B3LYP predicts that InSmBa₂Se₅ in Cmc2₁, orthorhombic (remark: 4f levels left out) has a calculated direct band gap of 2.32 eV. revPBE+D3 predicts that CeOs4P12 in Im-3 has a calculated direct band gap of 0.24 eV. As measured, CeOs4P12 (Im-3) has an optical gap of 0.3 eV (filled skutterudite, optical). HSEsol gives 1T-zirconium disulfide a calculated direct band gap of 2.50 eV. r2SCAN meta-GGA predicts that orthorhombic germanium monosulfide in Pnma, orthorhombic has a calculated direct band gap of 1.37 eV. As measured, GeS (Pnma) has a smallest direct gap of 1.6 eV (single crystal, room-temperature absorption). revPBE+D3 gives potassium chloride a calculated direct band gap of 5.45 eV. When KCl (Fm-3m) is measured, the band gap is 8.68 eV (from Wannier series limit, n=1 and 2 lines, optical exciton series). DFT (PBEsol) gives Zn2P2S6 in C2/m a calculated direct band gap of 2.34 eV. B3LYP gives green phase Er211 (remark: 4f levels left out) a calculated direct band gap of 3.67 eV. r2SCAN meta-GGA predicts that Ruddlesden-Popper ZrBa₂S₄ has a calculated direct band gap of 1.10 eV. HSE06+D3 gives Ba₄B₁₁O₂₀F in Cmc2₁, orthorhombic a calculated direct band gap of 6.81 eV. BEEF-vdW predicts that topaz-OH (Al₂SiO₆H₂) in Pnma, orthorhombic has a calculated direct band gap of 5.45 eV. PBE0 gives Bi₄Pb₇Se₁₃ in C2/m, monoclinic a calculated direct band gap of 1.63 eV. When it is measured, the optical gap is 0.23 eV (at an unstated temperature, by diffuse reflectance). DD-RSH-CAM with spin-orbit coupling gives melilite-type CdSr₂Ge₂OS₆ (at the r²SCAN equilibrium geometry) a calculated direct band gap of 4.56 eV. As measured, it has a band gap of 3.62 eV (tetragonal). r2SCAN+D4 predicts that NbTbBa₂O₆ in I4/m, tetragonal (remark: 4f levels left out) has a calculated direct band gap of 3.63 eV. PBE0 gives Cr₂K₃P₃S₁₂ in P2₁/c, monoclinic (structure from r2SCAN with the rVV10 vdW correction) a calculated direct band gap of 3.85 eV. B3LYP predicts that ordered In₀.₅Al₀.₅P in I4̄2d, tetragonal (at the r²SCAN equilibrium geometry) has a calculated direct band gap of 2.95 eV. As measured, In0.5Al0.5P (alloy, F-43m) has a smallest direct gap of 2.61 eV (film, 6e+17 carriers per cm³, p-type cladding layer in laser structure, photoreflectance). CAM-B3LYP gives KAsSe₂ in Cc, monoclinic (structure from r2SCAN with the rVV10 vdW correction) a calculated direct band gap of 4.98 eV. PBE0 gives PbTl₄Te₃ in I4/mcm, tetragonal a calculated direct band gap of 0.95 eV. Measurements on PbTl4Te3 (I4/mcm) find a band gap of 0.19 eV (tetragonal, single crystal, ellipsometry / UV-vis diffuse reflectance). HSEsol gives Mn₃Sm₂Sb₄S₁₂ in C2/m, monoclinic (remark: 4f levels left out) a calculated direct band gap of 1.87 eV. Measurements on Mn3Sm2Sb4S12 (C2/m) find an optical gap of 1.5 eV. HSEsol gives hexaindium heptasulfide in P2₁/m, monoclinic a calculated direct band gap of 0.67 eV. As measured, it has a band gap of 0.64 eV (single crystal, electrical conductivity and Hall coefficient against temperature). LC-ωPBE gives orthorhombic iodine in Cmce, orthorhombic (structure from r2SCAN with the rVV10 vdW correction) a calculated direct band gap of 6.74 eV. Experimentally, it has a band gap of 1.3 eV. evGW0 gives wurtzite-derived Zn₂PN₃ (at the r²SCAN equilibrium geometry) a calculated direct band gap of 5.50 eV. HSE06 with spin-orbit coupling gives ThOSe in P4/nmm (on the r2SCAN structure) a calculated direct band gap of 1.36 eV. In the lab, it shows a band gap of 1.65 eV (single crystal, single-crystal optical absorption). G0W0 from PBE gives alpha-gallium fluoride (at the r²SCAN equilibrium geometry) a calculated direct band gap of 9.68 eV. In the lab, it shows a band gap of 9.8 eV. CAM-B3LYP gives ilmenite nickel titanate (structure optimized with r2SCAN+U) a calculated direct band gap of 7.42 eV. rev-vdW-DF2 predicts that Pd3P2S8 in P-3m1 has a calculated direct band gap of 1.57 eV. BLYP gives α-manganese molybdate a calculated direct band gap of 1.39 eV. HISS predicts that In₂Ag₂GeSe₆ in Cc, monoclinic (structure from r2SCAN with the rVV10 vdW correction) has a calculated direct band gap of 1.73 eV. As measured, In2Ag2GeSe6 (Cc) has a band gap of 1.62 eV (100 K, optical absorption edge). HSE06 hybrid DFT gives V₄Ag₁₁KO₁₆ in Pbca, orthorhombic (at the r²SCAN equilibrium geometry) a calculated direct band gap of 2.08 eV. B3LYP gives cubic rubidium manganese fluoride a calculated direct band gap of 5.64 eV. mBJ gives CdMoTeO6 in P-421m (on the r2SCAN+rVV10 structure) a calculated direct band gap of 3.73 eV. In experiments on it, the band gap is 3.59 eV (tetragonal). r2SCAN+rVV10 gives iridium disulfide in Pnma, orthorhombic a calculated direct band gap of 0.75 eV. As measured, it has an optical gap of 0.9 eV (298 K). HSE06 hybrid DFT gives rhombohedral BiI3 in R-3 (on the r2SCAN+rVV10 structure) a calculated direct band gap of 3.09 eV. As measured, it has a smallest direct gap of 1.96 eV (single crystal, spectroscopic ellipsometry).